1. SiH3N(C(CH3)(NCH3))(CH3) adsorbed on Ni-terminated δ-Ni2Si(100) (axes b < a < c): rev-vdW-DF2 (remark: some starts fell apart, so it may be short-lived) nearest surface Ni distance from adsorbate N 1.94 angstrom, nearest surface Ni distance from adsorbate Si 2.23 angstrom, nearest surface Ni distance from adsorbate H 1.55 angstrom, longest intra-adsorbate C-N bond length 1.47 angstrom, C–C bond length in the adsorbate 1.51 angstrom, intramolecular N–Si bond length of the adsorbed species 1.79 angstrom
2. gaseous ReOF⁻, doublet, anion of: fluorooxorhenium: ωB97X-D3(BJ) harmonic wavenumber of normal mode 1 of 4 in order of increasing frequency 86 cm⁻¹, harmonic wavenumber of normal mode 2 of 4 in order of increasing frequency 89 cm⁻¹, harmonic wavenumber of normal mode 3 of 4 in order of increasing frequency 586 cm⁻¹, harmonic wavenumber of normal mode 4 of 4 in order of increasing frequency 1037 cm⁻¹
3. amorphous In-Ga-Zn oxide (In:Ga:Zn = 3:1:2), Ga atom (bonded to 4 O; to 5 O without the defect; 3.35 Å from the defect) at interstitial H (charge -1; as H on metal; nearest metals Zn at 1.7 Å, Zn at 1.7 Å, In at 3.0 Å, In at 3.2 Å and Ga at 3.3 Å): DFT-r2SCAN (remark: not checked against measurements; a learned potential made the glass; the structure isn't a minimum in HSE06; usually not the lowest form at this charge; includes a lasting rearrangement of the glass; without the cell's charged background, about 0.2 eV higher per unit of positive charge; with the core hole its sign may differ) initial-state Ga 1s core-level shift (CLS) from the mean Ga binding energy in the defect-free film 0.10 eV, Ga 1s binding energy shift without final-state effects, relative to the same atom in the absence of the defect -0.21 eV
4. surface-bound MoF₂ on silicon-terminated tetragonal MoSi₂(112): RPBE//rev-vdW-DF2 (remark: the same calculation in rev-vdW-DF2 missed its lab check; the surface itself rearranges; some starts fell apart, so it may be short-lived) formation energy, ΔE_form, using solid Mo, HF gas and H₂ gas as references -0.28 eV
5. a vacancy of N at the 180° domain wall on (21-30) in wurtzite AlN, an IDB* with a kink every 2½ cells, whose step moves those kinks, at +2% biaxial strain across the polar axis, charge +1, one defect per 82 Å² of wall: HSE06 on r2SCAN+rVV10 geometries (remark: not checked against measurements; uncorrected for its images' field, which can attract the wall) defect-to-DW binding energy (positive means attraction) 0.178 eV, absolute energy difference between the two domains 0.000 eV
6. Na-doped wurtzite Zn₀.₆₇Mg₀.₃₃O with 4.17% cation substitution and compensating O vacancies on 2.08% of O sites, fully relaxed, single Zn₃₀Mg₁₆Na₂O₄₇ SQS, single domain: r2SCAN+rVV10 (remark: not checked against measurements) e33 1.54 C m⁻², e31 -0.60 C m⁻², e15 -0.46 C m⁻², thin-film piezoelectric stress constant e31,f (clamped) -1.51 C m⁻²
7. reaction Co(CO)3(NO)(g) + 3 SiH3Cl(g) → CoSi2(s) + SiHCl3(g) + 3 CO(g) + 4 H2(g) + NO(g): ωB97M-V with measured sublimation enthalpies and rev-vdW-DF2's formation energy of the solid (remark: this method missed its lab check) reaction enthalpy at 298 K -1.37 eV
8. gas-phase reaction W(OMe)6 → W(OMe)5 + OMe: a collision-limit estimate on ωB97M(2)//PBE0-D3(BJ) (remark: not checked against measurements) log10 of an upper bound on the high-pressure rate constant in s⁻¹ at 200 °C -16.0, log10 of an upper bound on the high-pressure rate constant in s⁻¹ at 300 °C -9.7, log10 of an upper bound on the high-pressure rate constant in s⁻¹ at 400 °C -5.3
9. Mo₅Ge₃ in I4/mcm, No. 140, structure optimized with r2SCAN: r2SCAN+SOC + Boltzmann transport with a constant mean free path (remark: the same calculation in r2SCAN missed its lab check) ordinary Hall coefficient for B ∥ a and ωcτ ≪ 1 at 295 K (RH < 0 for electrons) -5.58 ×10⁻¹⁰ m³/C, initial slope dρ_H/dB of the ordinary Hall resistivity at 295 K for B ∥ c (negative if electron-like) 1.47 ×10⁻¹⁰ m³/C, low-field ordinary Hall constant at 295 K, averaged over field directions (positive if hole-like) -3.23 ×10⁻¹⁰ m³/C
10. Zn–Hf pair (neutral atoms, isolated), lowest-energy spin-unrestricted solution found: scalar-relativistic r2SCAN twice the total spin projection (2S_z) at 1.5 Å 4, twice the total spin projection (2S_z) at 1.6 Å 4, twice the total spin projection (2S_z) at 1.8 Å 4, twice the total spin projection (2S_z) at 2 Å 4, twice the total spin projection (2S_z) at 2.6 Å 2
11. elementary step Ru(CH₃)Cl₃(ads) + H(ads) → RuCl₃(ads) + CH₄(ads) on the Al-terminated (100) surface of RuAl: rev-vdW-DF2 (remark: this method puts whole depositions too far uphill; a bond is so stretched that an adsorbate may be little more than its pieces) reaction energy relative to isolated adsorbed species, without coadsorbate interactions 0.21 eV
12. VCl3 in R-3: RPBE//rev-vdW-DF2 (remark: not checked against measurements; has imaginary modes; open d shells are described poorly without a U) formation energy from the elements -1.2 eV per atom [measured: formation enthalpy -580.8 kJ/mol (298 K, standard value quoted from the CRC Handbook)]